Compound & Space group & System & observed & Theory & Remark & Result \\
\hline
AlCFe2Ni & P4/mmm, tetragonal & - & - & GGA-PBEsol & - & V/N 10.3 Å^3/atom \\
Ag2BaMnS4 & I222, orthorhombic & under +2.25% shear between [001] and [100] & - & PBEsol+DMFT & - & largest local d moment surviving at long times in the paramagnet 3.314 μB; maximum short-time (τ = 0) d-shell moment 3.539 μB \\
Gd2AgPtAl8Ge4 & C2/m & - & - & GGA-PBEsol & - & mean distance between the silver site and the 8 closest atoms 2.577 angstrom \\
rhombohedral AlBiO3 & R3c, rhombohedral & +2.4% uniaxial strain parallel to [11-20] & - & GGA-PBEsol & - & V/N 11.1 Å^3/atom \\
PS2 & P-3m1, trigonal & - & - & r²SCAN+rVV10 & - & heat of formation -0.10 eV/atom \\
ClFNa & I4/mmm, tetragonal & +0.8% equibiaxial strain in (110) & - & r²SCAN & - & V/N 17.1 Å^3/atom \\
AgInSn & R3m & - & - & r²SCAN & - & V/N 23.3 Å^3/atom \\
LuIn2 & P6/mmm & - & - & HSE & - & theoretical E_gap 0.00 eV \\
Ba4BiO6 & R-3c, rhombohedral & biaxially strained by +2.4% in the (10-10) plane, cell otherwise fixed & - & r²SCAN & - & ⟨d_NN⟩ 2.479 angstrom; shortest O–neighbor distance in the first coordination shell 2.295 angstrom; distance from oxygen to the furthest atom in its first coordination sphere 2.304 angstrom \\
Au5Ba & P6/mmm, hexagonal & - & - & GGA-PBEsol & doubtful & average DOS within approximately ±0.2 eV of the Fermi level 0.442 states/eV per atom \\
CNiO3 & R-3c, rhombohedral & +2% uniaxial strain parallel to [1-100] & - & r²SCAN & not the ground state; doubtful & CBM effective mass 3.00 m₀ \\
LaMnSi2 & Cmcm, orthorhombic & - & net moment = 0.45 μB/atom (extrapolated to infinite field, at 4.2 K, by magnetic measurements, on a polycrystal) & DFT-LDA & - & total magnetic moment per atom 0.42 μ_B/atom \\
HfZrSeO5 & Pm & - & - & r²SCAN+D3(BJ) & - & CBM effective mass 0.55 m₀ \\
V6RhGa & Pm-3 & -1.5% biaxial strain in the (110) plane & - & r²SCAN & - & V/N 13.2 Å^3/atom \\
Ir2Pd3RuSi3 & Amm2, orthorhombic & - & - & PET-OMat-S (machine-learned potential) & without LO-TO splitting & highest-frequency Γ mode without LO–TO splitting 378 cm-1 \\
MoOs3 & Pmmn & +0.75% biaxial strain in the (100) plane & - & HSE12s & - & V/N 14.2 Å^3/atom \\
Li2CrBr4 & C2/m & - & - & r²SCAN & - & V/N 23.5 Å^3/atom \\
ClF3PdTl2 & Amm2, orthorhombic & - & - & TASK & - & theoretical E_g^dir 2.193 eV \\
CSe2 & Pbcn, orthorhombic & - & - & rVV10 & doubtful & hole effective mass (harmonic mean over directions) 0.663 m₀ \\
Ag3K2LiO8V2 & P-4, tetragonal & biaxially strained by +2% in the (001) plane, cell otherwise fixed & - & HSE & - & theoretical E_g^dir 3.136 eV \\
As3B2In4Sb3 & P-4m2, tetragonal & - & - & BLYP & - & V/N 28.8 Å^3/atom \\
CaF4Sr & Cmcm, orthorhombic & - & - & r²SCAN & - & mass per unit volume 3.173 g/cm^3; ⟨d_NN⟩ 2.281 angstrom; cell length a 4.209 angstrom; b-axis length 17.28 angstrom; cell length c 5.863 angstrom; mean distance between the calcium site and the 6 closest atoms 2.241 angstrom \\
Pb2CdSnTe4 & Cccm & -0.8% uniaxial strain along [100] & - & GGA-PBEsol & - & V/N 31.1 Å^3/atom \\
BrCl2Li2Rb & Immm, orthorhombic & +1.6% uniaxial strain parallel to [010] & - & GGA-PBEsol & - & CBM effective mass 0.39 m₀ \\